| crystal | space group | case | functional | remark | result | measured |
|---|---|---|---|---|---|---|
| PbTiO2S | No. 123 | at 7.5 GPa | DFT (PBEsol) | - | lowest optical phonon at the zone centre (negative if imaginary) -206.7 cm⁻¹ | - |
| IrAu2CdZn4 | No. 166 | - | MACE-MPA-0 (machine-learned potential) | without LO-TO splitting | highest zone-center phonon frequency 163 cm⁻¹ | - |
| ordered HfS0.5Se1.5 | No. 164 | P-3m1-type order, 25% pairs of dissimilar atoms | PET-OMat-S+D3(BJ) (machine-learned potential) | - | lowest optical phonon at the zone centre (negative if imaginary) 17.92 cm⁻¹ | - |
| SnPtSe4 | - | free-standing 2D crystal, in-plane uniaxial ε = +2.4%, ⊥ shortest lattice translation | DFT (r2SCAN) | - | calculated band gap 1.1 eV | - |
| Ta3Ru2 | No. 123 | at 4.5 GPa | rSCAN | - | density of states within about 0.2 eV of the Fermi level 0.926 states/eV per atom | - |
| rhombohedral perovskite rubidium germanium triiodide | - | (10-10) biaxial strain, ε = +1.5% | DFT (PBEsol) | doubtful: the k-mesh, or the interpolation on it, may be too coarse | calculated band gap 0.4 eV | - |
| ordered Hf0.5Zr0.5O2 | No. 88 | - | optB88-vdW | doubtful | hole mass (harmonic mean over directions) 1.601 m_e | - |
| ordered In0.5Ga0.5N | No. 156 | at 9 GPa | PBEsol+D3 | - | volume 13 Å³ per atom | - |
| Ga5NP2As2 | No. 160 | - | GFN1-xTB (tight binding) | - | volume 21 Å³ per atom | - |
| ordered Sc0.75In0.25N | No. 123 | [100] axis strained uniaxially by +1% | DFT (PBEsol) | - | lowest optical phonon at the zone centre (negative if imaginary) 118.9 cm⁻¹ | - |
| ZrS2 | - | sheet, on the lattice of SnS2 | DFT (PBE) | without LO-TO splitting | highest zone-center phonon frequency 330 cm⁻¹ | - |
| YPt3 | No. 221 | in the ScPt3 lattice | DFT (PBEsol) | - | density of states within about 0.2 eV of the Fermi level 0.608 states/eV per atom; mean Fermi velocity 4.452 10⁵ m/s; Drude plasma energy (mean over directions) 5.318 eV; resistivity times mean free path, ρλ (mean over directions) 9.747 10⁻¹⁶ Ω m² | - |
| SnSeTe | No. 186 | - | PBE+D3(BJ) | - | lattice constant a 3.975 Å; lattice constant c 11.92 Å; density 6.621 g/cm³; mean distance to the nearest neighbour 2.922 Å; shortest distance from Se to its first shell of neighbours 2.877 Å; longest distance from Se to its first shell of neighbours 3.233 Å | - |
| Co2PtRuSi4 | No. 6 | - | DFT-LDA | - | volume 12 Å³ per atom | - |
| ordered CdSe0.25Te0.75 | No. 121 | - | DFT (PBE) | - | calculated band gap 0.6 eV | - |
| SnGe3SeSTe2 | Pm | - | HSE06@PBE | - | calculated band gap 1.0 eV | - |
| HfGeSi2O8 | No. 44 | (001) biaxial strain, ε = -2% | DFT (PBEsol) | - | mean electron effective mass 0.39 electron masses | - |
| Hg2SSe | R3m | on the lattice of Pb2SSe | MACE-MPA-0 (machine-learned potential) | without LO-TO splitting | highest zone-center phonon frequency 185 cm⁻¹ | - |
| B1 cadmium(II) selenide | - | - | RPBE | doubtful | density of states within about 0.2 eV of the Fermi level 0.127 states/eV per atom | - |
| ordered AlAs0.25Sb0.75 | No. 121 | - | DFT (PBEsol) | - | lowest optical phonon at the zone centre (negative if imaginary) 66.49 cm⁻¹ | - |
| Li3Ge | No. 225 | - | DFT (PBE) | - | lowest optical phonon at the zone centre (negative if imaginary) 216.1 cm⁻¹ | - |
| BaPbSn2O6 | No. 38 | - | hybrid DFT (HSE06) | - | calculated smallest direct gap 3.366 eV | - |
| MgScGaO4 | No. 74 | - | MACE-MPA-0 (machine-learned potential) | - | formation energy -2.8 eV per atom | - |
| Nb2CN | No. 44 | (010) biaxial strain, ε = +3% | DFT (PBE) | - | longest distance from C to its first shell of neighbours 2.311 Å; strain normal to the (010) plane -0.827 % | - |
| FeMnNi2 | F-43m | - | MACE-MPA-0 (machine-learned potential) | not the ground state | volume 12 Å³ per atom | - |
| BaPb3Al2Nb2O12 | I4mm | - | DFT (r2SCAN) | - | lattice constant a 5.612 Å; lattice constant c 15.75 Å; density 7.974 g/cm³; mean distance to the nearest neighbour 2.094 Å | - |
| Fe3PdNi2 | No. 12 | (001) biaxial strain, ε = +1% | WC | - | density of states within about 0.2 eV of the Fermi level 0.819 states/eV per atom; spin polarisation near the Fermi level -61.94 %; largest spin moment on one atom 2.825 μB | - |
| Sr2CaTi3O9 | No. 123 | - | DFT (r2SCAN) | - | volume 12 Å³ per atom | - |
| Ga4Sb3Bi | No. 215 | - | DFT (PBE) | - | volume 31 Å³ per atom | - |
| Ta | Im-3m | - | AM05 | - | volume 18 Å³ per atom | volume = 18.06 Å³/atom (diffraction) |
| rutile VO2 | P42/mnm | -0.5% uniaxial strain along [001] | DFT (PBEsol) | - | volume 10 Å³ per atom | unstrained VO2 (P42/mnm): volume = 9.77 Å³/atom (diffraction) |
| LiMgF3 | No. 221 | - | DFT (PBE) | - | lowest optical phonon at the zone centre (negative if imaginary) -233.2 cm⁻¹; mean electronic relative permittivity 2.414; long-wavelength refractive index (mean over directions) 1.554; birefringence (extraordinary less ordinary index) 0.000 | - |